r2SCAN run on zirconium silicide Zr2Si (space group I4/mcm) finished: unscreened Drude ħω_p = 3.56 eV, lowest principal unscreened plasma frequency = 2.78 eV, lowest plasmon energy = 17.60 eV, solar absorptance αs (opaque) = 44 %, visible light transmittance of a 10 nm film = 25 %, width of the photon-energy range with hyperbolic dispersion = 0.00 eV
r2SCAN run on MoRu6Ga5 intermetallic (space group Immm) finished: Mo 4d partial density of states at the Fermi level per eV per Mo atom = 0.17, Ru 4d partial density of states at the Fermi level per eV per Ru atom = 0.48, Ga 4s partial density of states at the Fermi level per eV per Ga atom = 0.008, Ga 4p partial density of states at the Fermi level per eV per Ga atom = 0.069
r²SCAN+rVV10 run on cesium hafnium sulfide Cs2HfS3 (space group Cmcm) finished: closest Hf–S contact distance = 2.34 Å, closest Cs–S contact distance = 3.49 Å
r2SCAN run on Ca4PdSn8 intermetallic (space group Pmm2) finished: E_f = -0.49 eV atom⁻¹
r2SCAN run on MgPd3Au2 intermetallic (space group Cmmm) finished: V/N = 16.0 Å³/atom
r2SCAN run on Mg3Mo2O8(OH)2 (space group P2_1/c) finished: Mo 4d orbital occupancy per atom = 3.4, barycentre of the filled part of the Mo 4d band referenced to the valence band edge Ev = -3.58 eV, O 2p orbital occupancy per atom = 5.0, barycentre of the filled part of the O 2p band referenced to the valence band edge Ev = -1.87 eV, H 1s orbital occupancy per atom = 0.3, barycentre of the filled part of the H 1s band referenced to the valence band edge Ev = -4.91 eV
r²SCAN+rVV10 run on NH4SmHP3O10 (space group P-1) finished: E_f = -2.10 eV atom⁻¹
HSE06 run on C10H8Ag3ClN2O4S2 (space group C2/c) finished: theoretical direct band gap = 3.21 eV, theoretical band gap including spin-orbit coupling = 3.11 eV
r2SCAN run on Ag3PdF8 (space group C222) finished: V/N = 17.2 Å³/atom
r²SCAN+U run on europium scandium molybdenum oxide Eu2ScMoO6 (space group P2_1/c) (remark: One compound that might be among its lowest competing phases, Eu4Mo4O11 (from the Materials Project, space group Pbam, with 76 atoms in its primitive cell), went uncalculated, so the energy above the hull may be too low) finished: E_above_hull = 0.0 meV/atom
r²SCAN+rVV10 run on rubidium lithium lanthanum selenide RbLiLa2Se4 (space group Cmcm) finished: E_above_hull = 4 meV/atom, crystal binding energy relative to isolated atoms = 4.76 eV atom⁻¹, ρ = 4.74 g/cm³
r2SCAN run on Sr6Rh2Pt intermetallic (space group P-31m) finished: B0 = 30 GPa
r2SCAN run on TaAl5 (space group P6322) finished: C11 = 203 GPa, C12 = 79.3 GPa, C13 = 74.0 GPa, C33 = 244 GPa, C44 = 82.8 GPa
r2SCAN run on VRh5 intermetallic (space group Cmmm) finished: C11 = 418 GPa, C12 = 206 GPa, C13 = 210 GPa, C22 = 433 GPa, C23 = 189 GPa, C33 = 426 GPa
r²SCAN+rVV10 run on rubidium samarium holmium selenide Rb2SmHoSe4 (space group P2/m) (remark: 4f levels left out) finished: E_above_hull = 3 meV/atom, ρ = 5.46 g/cm³
r²SCAN+U run on cobalt aluminum oxide CoAl2O4 (space group P3m1) finished: B0 = 210 GPa